First-principles data

Task: estimate the DFT-PBE result for Cd2CoZr6 (P-62m).
Answer: average volume per atom 21.3 Å³/atom

Q: What does r2SCAN+rVV10 give for Sn3In3Fe2O7 (R3m)?
A: The density is 6.23 g cm⁻³, the signed distance to the hull of all other phases (positive above) is 139 meV atom⁻¹ and the energy of cohesion is 4.51 eV per atom.

Task: estimate the r2SCAN+rVV10 result for Sb2SeS2 (C2).
Answer: formation energy per atom -0.28 eV per atom

Task: estimate the DFT-PBE result for LaFeNi4 (Cmmm).
Answer: maximum atomic magnetic moment μ_max 2.63 Bohr magnetons, saturation magnetic polarisation Js 0.52 T, magnitude of the spin polarization at the Fermi level 44 % and E(lowest non-FM order) − E(FM) 107 meV per magnetic atom
In the lab, LaFeNi4 (alloy, P6/mmm) shows an ordered moment of 2.11 μB (for Fe, 20 K, neutron powder diffraction).

Q: What does DFT-r2SCAN give for RuAgCa3O6 (C2/c)?
A: The calculated Eg^dir is 1.16 eV.

Task: estimate the DFT-PBE result for Zr4VSb3 (Cmcm).
Answer: calculated bandgap 0.00 eV

Q: What does DFT-r2SCAN give for LiMnAs (P4222)?
A: The density is 4.22 g cm⁻³, the signed distance to the hull of all other phases (positive above) is 31 meV atom⁻¹ and the energy of cohesion is 3.24 eV per atom.
Measurements on LiMnAs (LiMnP type, P4/nmm) find a density of 4.02 g/cm³ (measured density).

Task: estimate the r2SCAN+rVV10 result for LaAuGa2 (Cmcm) (no spin).
Answer: shear modulus 45.7 GPa and E-modulus 118 GPa

Task: estimate the DFT-r2SCAN result for TcV2Si (P4122).
Answer: density 7.34 g cm⁻³, signed distance to the hull of all other phases (positive above) -23 meV atom⁻¹, energy of cohesion 5.72 eV per atom and electronic density of states at the Fermi level N(EF) 0.56 per eV per atom

Q: What does DFT-r2SCAN give for BaLiP7 (P-1)?
A: The density is 2.37 g cm⁻³, the signed distance to the hull of all other phases (positive above) is 47 meV atom⁻¹ and the energy of cohesion is 3.54 eV per atom.

Q: What does r2SCAN+rVV10 give for Ni5KSb2 (R-3m)?
A: The density is 6.67 g cm⁻³, the signed distance to the hull of all other phases (positive above) is 49 meV atom⁻¹, the energy of cohesion is 4.04 eV per atom and the electronic density of states at the Fermi level N(EF) is 0.59 per eV per atom.

Q: What does r2SCAN+rVV10 give for Na3TaS4 (sodium tetrathiotantalate) (P-43n)?
A: The density is 3.06 g cm⁻³, the signed distance to the hull of all other phases (positive above) is 71 meV atom⁻¹ and the energy of cohesion is 4.27 eV per atom.

Q: What does DFT-r2SCAN give for PbNiSc (P-62m)?
A: The average volume per atom is 18.5 Å³/atom.

Q: What does DFT-PBE give for Ba3In2O6 (I4/mmm)?
A: The formation energy per atom is -2.14 eV per atom.

Q: What does DFT-HSE06 give for CaBeO2 (I-42d)?
A: The calculated Eg^dir is 6.74 eV.

Q: What does r2SCAN+rVV10 give for EuCaP2 (P-62m)?
A: The average volume per atom is 24.7 Å³/atom.

Q: What does r2SCAN+rVV10 give for LiCu2TaTe4 (I-42m)?
A: The density is 6.43 g cm⁻³, the signed distance to the hull of all other phases (positive above) is 48 meV atom⁻¹ and the energy of cohesion is 3.95 eV per atom.

Q: What does a study of an altermagnet's splitting in HSE06 (with r2SCAN+U's k-mesh correction) give for ZnMn2O4 (zinc manganite) (I41/a) (remark: from a coarse k-mesh)?
A: The HSE06-calculated average altermagnetic (AM) splitting of opposite-spin bands is 0.194 eV.

Q: What does DFT-r2SCAN give for Rb2NaScB2O6 (P-3m1)?
A: The formation energy per atom is -2.64 eV per atom.

Q: What does DFT-r2SCAN give for Eu2NI (R-3m)?
A: The K0 is 51 GPa.

Q: What does r2SCAN+rVV10 give for WTeSe (Cm)?
A: The calculated bandgap is 1.07 eV.

Q: What does the learned potential PET-MAD, at its own relaxed structure and not DFT's give for PdNaSe (Pbam)?
A: The average atomic volume at the MLIP-relaxed geometry is 21.13 Å³/atom, the energy of formation from structural optimisation using only a machine-learning force field is -0.688 eV per atom and the ML-predicted energy above hull at the ML-relaxed geometry is 110 meV atom⁻¹.

Task: estimate the DFT-r2SCAN result for K2Cd2O3 (P21/c).
Answer: formation energy per atom -1.29 eV per atom

Task: estimate the DFT-r2SCAN result for LiKS (P213).
Answer: density 1.83 g cm⁻³, signed distance to the hull of all other phases (positive above) 68 meV atom⁻¹ and energy of cohesion 3.15 eV per atom

Task: estimate the DFT-HSE06 result for Sc3BiTe3 (P21/m).
Answer: calculated bandgap 0.11 eV

Q: What does DFT-r2SCAN give for BOF (boron oxyfluoride) (Cmc21) (element: B)?
A: The mean B 1s core-level shift due to screening is 3.77 eV.

Q: What does G₀W₀@r2SCAN (with r2SCAN's spin-orbit coupling added) give for BaHAt (Pnma)?
A: The calculated minimum direct band gap (G0W0+SOC) is 4.74 eV and the calculated difference between the direct and fundamental band gaps (G0W0+SOC) is 0.38 eV.

Task: estimate the r2SCAN+U+rVV10 result for rutile iron(II) fluoride (P42/mnm).
Answer: magnetization M 0.00 μB per atom
In the lab, FeF2 (amorphous) shows a saturation moment per atom of 1.3 μB (film, approximate; saturated at high field, below 21 K, magnetization).

Task: estimate the r2SCAN+U result for Ni7O8 (Fm-3m).
Answer: density 6.27 g cm⁻³

Task: estimate the r2SCAN+rVV10 result for AuPtLa (Ima2).
Answer: shear modulus 18.3 GPa and E-modulus 51.8 GPa

Q: What does the RPA on formation and cohesion (on PBE's orbitals) give for rock salt scandium phosphide?
A: The energy of formation from the elements within the RPA is -1.61 eV per atom and the RPA atomization energy per atom is 5.13 eV per atom.
In experiments on ScP (Fm-3m), the formation enthalpy is -343 kJ/mol (298 K, Knudsen effusion at 1767-2209 K) and the cohesive energy is 1062 kJ/mol (heats of formation).

Task: estimate the r2SCAN+rVV10 result for PbCs2TeO6 (Fm-3m).
Answer: average volume per atom 15.3 Å³/atom